Simulation summary

Compound, Symmetry, System, Method, Remark, Result, experiment
Sn3Ge3N8, P-6, "neutral vacancy on the tin sublattice, 28-atom supercell", DFT-PBE, -, average outward displacement of the defect's nearest neighbors 0.024 Å; greatest distance moved by any host atom 0.362 Å, -
InGa7Se8, P3m1, "neutral hydrogen interstitial, 48-atom supercell", PBE+D3(BJ), doubtful, total spin moment per cell 0.121 Bohr magnetons; maximum local spin moment 0.007 Bohr magnetons, -
Ni2SiO4, Fd-3m, -, PBE+U, -, maximum local spin moment 1.737 Bohr magnetons, "Ni2SiO4 (Pnma): ordered moment 2.08 μB (for Ni, the larger of two sites' moments, at 2 K, by neutron diffraction, on a powder)"
HfTiW2O8, P1, -, DFT (LDA), doubtful: it includes the strain energy of another functional's geometry, enthalpy of mixing ΔH_mix from the Pc end members HfWO4 and TiWO4 3.441 meV/atom, -